CaFeOSe (space group P21); DFT-r2SCAN; maximum atom-resolved spin moment 3.164 μ_B [experiment: CaFeOSe (Cmc21): ordered moment 3.52 μB (for Fe, 5 K, powder neutron diffraction)]